Computed values

compound & space group & system & theory & remark & result & experimental value \\
\hline
Hg$_{8}$Cd$_{7}$PdO$_{16}$ & C2/m & - & HSE06 & - & density 8.69 g/cm³; energy above competing phases 34 meV/atom & - \\
BiMoO4 & Cmcm & - & r²SCAN & - & energy of formation -1.83 eV per atom & - \\
Lu$_{15}$ScV$_{16}$O$_{64}$ & I$\bar{4}$m2 & - & r²SCAN & - & volume 12.7 Å³ per atom & - \\
Nb$_{5}$Se$_{4}$ & I4/m & - & r²SCAN & - & net moment 0.00 μB per atom & - \\
Sc$_{6}$Cu$_{2}$O & P2$_{1}$/c & - & r²SCAN & - & volume 18.2 Å³ per atom & - \\
Ga$_{2}$AlAsSe$_{3}$ & Cm & - & r²SCAN+rVV10 & - & density 4.77 g/cm³; energy above competing phases 51 meV/atom; cohesive energy 3.68 eV/atom & - \\
Ca3Ga2Ge3O12 & Ia-3d & interstitial F & the study of a defect (r²SCAN, against HSE06's band edges) & - & defect's formation energy in mid-gap, under the growth that favours it 3.07 eV; mid-gap cost of interstitial F from its element -0.08 eV & - \\
Rb$_{2}$In$_{4}$O$_{7}$ & P$\bar{3}$1m & - & r²SCAN & - & energy of formation -1.77 eV per atom & - \\
AuSb$_{3}$ & R$\bar{3}$m & - & r²SCAN+rVV10 & - & net moment 0.00 μB per atom & - \\
Y$_{7}$RhZr$_{8}$N$_{16}$ & P$\bar{1}$ & - & r²SCAN & - & largest atomic moment 1.48 μB; magnetisation 0.00 T; size of the spin polarisation at Fermi level 0.00 %; lead of parallel spins over the best other order -5 meV per magnetic atom & - \\
NbFe$_{3}$Ni$_{12}$ & Im$\bar{3}$m & - & r²SCAN & - & shear modulus 99 GPa; Young's modulus 259 GPa & - \\
LaI$_{2}$F & P6$_{3}$/mmc & - & r²SCAN+rVV10 & - & volume 31.1 Å³ per atom & - \\
Y2NbCo2 & Immm & (011) surface & r²SCAN & - & work function 3.18 eV & - \\
Sr$_{4}$GeAs$_{4}$ & P$\bar{4}$3n & - & r²SCAN+rVV10 & - & bulk modulus 48 GPa & - \\
ScGe2 & Cmcm & (150) surface & PBEsol & - & work function 4.19 eV & - \\
KGdMo$_{2}$O$_{8}$ & Pbcn & - & r²SCAN & - & density 4.54 g/cm³; energy above competing phases -38 meV/atom; cohesive energy 5.85 eV/atom & - \\
Pb3O5 & Cmce & - & r²SCAN & - & volume 15.2 Å³ per atom & - \\
Y$_{6}$BiSe$_{4}$ & Cmcm & - & r²SCAN+rVV10 & - & energy of formation -1.70 eV per atom & - \\
K$_{10}$O$_{3}$I$_{4}$ & I4/mmm & - & r²SCAN & - & energy of formation -1.46 eV per atom & - \\
ReGaGe & I4mm & (110) surface & r²SCAN & - & work function 4.38 eV & - \\
ThSc3As4 & Cmmm & (201) surface & r²SCAN+rVV10 & - & surface energy 0.89 J/m² & - \\
CdGeO$_{3}$ ilmenite & R$\bar{3}$ & - & r²SCAN+rVV10 & - & bulk modulus 182 GPa & - \\
ThZr$_{2}$Fe$_{9}$ & R$\bar{3}$m & - & r²SCAN & - & net moment 1.51 μB per atom & - \\
NdPt5 & P6/mmm & - & r²SCAN & - & density 16.83 g/cm³; energy above competing phases -57 meV/atom; states at Fermi level 0.65 per eV per atom & - \\
Cd4TeSe3 & Pmm2 & - & r²SCAN+rVV10 & - & density 5.66 g/cm³; energy above competing phases 8 meV/atom; cohesive energy 2.66 eV/atom & - \\
Ag8Cd4SnSi3Te8Se8 & C2 & - & r²SCAN+rVV10 & - & bulk modulus 45 GPa & - \\
Zn$_{3}$As$_{2}$O$_{6}$ & Pbam & - & r²SCAN & - & volume 15.7 Å³ per atom & volume = 15.58 Å³/atom (diffraction) \\
La$_{7}$LuTa$_{8}$O$_{8}$N$_{16}$ & Cm & (010)-oriented surface & r²SCAN & perhaps lowered by a distortion & surface energy 1.40 J/m² & - \\
HoInTe$_{2}$ & R$\bar{3}$m & - & r²SCAN+rVV10 & - & volume 33.0 Å³ per atom & - \\
SnI$_{4}$ & P2$_{1}$/c & - & a fit to the RPA's screening (on r²SCAN's bands) & - & inverse range of the screening 1.12 Å⁻¹ & - \\
LaPr$_{17}$Dy$_{6}$O$_{36}$ & P1 & - & r²SCAN & - & energy of formation -3.67 eV per atom & - \\
Li$_{2}$ZrN$_{2}$ & P$\bar{3}$m1 & vacancy: N & r²SCAN, with the LDA for the positron, unrelaxed & - & positron lifetime with N missing 166 ps & - \\